How well do first-principles methods describe MoPt2 (Immm)?

Volume. Calculations give 14.95 Å³/atom with OFR2, 15.38 Å³/atom with PBE, 15 Å³/atom with vdW-DF-cx, 14.75 Å³/atom with HISS, 15.22 Å³/atom with rev-vdW-DF2, 14.62 Å³/atom with LDA, 14.86 Å³/atom with PET-OMAD-S (machine-learned potential), 14.86 Å³/atom with PBEsol, 14.9 Å³/atom with HSE06, 15.57 Å³/atom with BEEF-vdW, 15.11 Å³/atom with r2SCAN, 15.09 Å³/atom with r2SCAN+SOC, 15.47 Å³/atom with SevenNet-l3i5 (machine-learned potential) and 14.8 Å³/atom with HSE12s. Experiment gives 15.06 Å³/atom (diffraction) and 14.77 Å³/atom (diffraction).